compound & symmetry & case & functional & result & lab value \\
\hline
CoNb$_{4}$Si & P4/mcc, tetragonal & - & r²SCAN & ρ 7.97 g/cm^3; formation energy with respect to competing phases 25 meV/atom; cohesion energy 6.20 eV per atom; N(E$_{F}$) 0.87 per eV per atom & - \\
Cu$_{4}$RbTeS$_{2}$ & P4/mmm, tetragonal & - & phonons alone in PBEsol, at 300 K & electron mean free path at 300 K 11.3 nm & - \\
Be$_{2}$LiKF$_{6}$ & I4$_{1}$/a, tetragonal & - & r²SCAN, of the electrons alone, at long wavelengths & refr. index 1.334; optical anisotropy Δn 0.004 & - \\
SnY$_{2}$Te$_{5}$Se$_{2}$ & Cmcm, orthorhombic & - & a learned potential, on a structure that the potential relaxed and DFT didn't & V$_{MLIP}$ (MLIP-relaxed geometry, not DFT-relaxed) 27.52 Å3/atom; formation energy from a machine-learning potential on its own relaxed structure without DFT relaxation -1.049 eV per atom; energy relative to competing phases from a machine-learning potential, on a geometry optimized with the potential but not with DFT 35 meV/atom & - \\
Hg3AsBr3 & P-3m1 & - & the Wannier-Mott model (on r²SCAN's masses and permittivity) & Wannier exciton Bohr radius a$_{X}$ 24.6 Å; exciton binding energy E$_{b}$ (Wannier–Mott model) 0.044 eV & - \\
MgSc2S4 & Fd-3m & - & r²SCAN & high-frequency dielectric constant ε$_{∞}$ 5.75; lowest optical phonon frequency at Γ 97 cm⁻¹; highest optical phonon frequency for q → 0 including the nonanalytic term 415 cm⁻¹; mean wavenumber of the polar vibrational modes 238 cm⁻¹ & - \\
Ta$_{2}$KS$_{4}$ & Pmm2, orthorhombic & - & anisotropic Eliashberg theory in r²SCAN & anisotropic Eliashberg T$_{c}$ (r2SCAN) 3.9 K & - \\
Al$_{2}$GeI$_{2}$ & I$\bar{4}$m2, tetragonal & - & r²SCAN+rVV10 & ΔE$_{f}$ -0.38 eV per atom & - \\
TiCuSe$_{2}$ & P$\bar{3}$m1, trigonal & - & PBE & V/N 17.9 Å3/atom & - \\
Rb$_{3}$BAs$_{2}$ & C2/c, monoclinic & - & r²SCAN & high-frequency dielectric constant ε$_{∞}$ 4.25 & - \\
NbLi$_{7}$Te$_{2}$ & P4/nmm, tetragonal & - & r²SCAN & ΔE$_{f}$ -0.65 eV per atom & - \\
GaHgAgSe$_{3}$ & C222$_{1}$, orthorhombic & - & r²SCAN+rVV10 & ρ 6.72 g/cm^3; formation energy with respect to competing phases 4 meV/atom; cohesion energy 2.93 eV per atom & - \\
CuNa$_{5}$O$_{2}$Te & P4/mmm, tetragonal & - & PBEsol & magnetization M 0.00 μ_B/atom & - \\
Na$_{2}$O & Fm$\bar{3}$m, cubic & - & Boltzmann equation in r²SCAN & average lattice thermal conductivity at 300 K (r2SCAN) 9.98 W/(m·K) & - \\
pyrochlore Nd$_{2}$Pb$_{2}$O$_{7}$ & - & - & r²SCAN & ρ 8.38 g/cm^3; formation energy with respect to competing phases -105 meV/atom & - \\
WO$_{2}$Cl$_{2}$ & Pmc2$_{1}$, orthorhombic & - & an independent-particle absorption spectrum (r²SCAN+D4, shifted to HSE06's gap) & IPA optical dielectric constant 4.05; Abbe number V$_{d}$ 11.2; difference in optical absorption threshold between polarizations 0.37 eV; linear absorption coefficient at a wavelength of 350 nm 0.60 per μm; computed offset of the absorption edge above E$_{g}$ 0.30 eV & - \\
Ta$_{3}$Si$_{2}$N$_{6}$ & P$\bar{3}$m1, trigonal & - & r²SCAN+rVV10 & V/N 10.5 Å3/atom & - \\
AgNO$_{3}$ & R$\bar{3}$c, rhombohedral & - & r²SCAN+rVV10 & V/N 12.7 Å3/atom & AgNO3 (Pbca): volume 12.97 Å³/atom (diffraction) \\
Rb2LiAlF6 & P4/mmm & - & r²SCAN & computed E$_{g}$ 8.04 eV & - \\
Sc$_{4}$NaP$_{4}$ & I4/mmm, tetragonal & - & r²SCAN & maximum atomic magnetic moment μ$_{max}$ 0.04 μ_B; spontaneous magnetization 0.03 T; absolute spin polarisation at the Fermi level 59 % & - \\
NbO$_{3}$CN & P2$_{1}$, monoclinic & - & r²SCAN & high-frequency dielectric constant ε$_{∞}$ 3.72 & - \\
Al$_{2}$GaPd$_{2}$ & P$\bar{3}$m1, trigonal & wavelength: 633, thickness: 10 & PBE, from the optical spectrum & intraband plasma frequency 5.84 eV & - \\
Zn$_{2}$Yb & Imma, orthorhombic & - & r²SCAN & V/N 19.6 Å3/atom & volume 21.13 Å³/atom (diffraction) \\
SnZrTe & P4/nmm, tetragonal & - & PBEsol & electrical resistivity at 300 K 30.6 μΩ-cm & - \\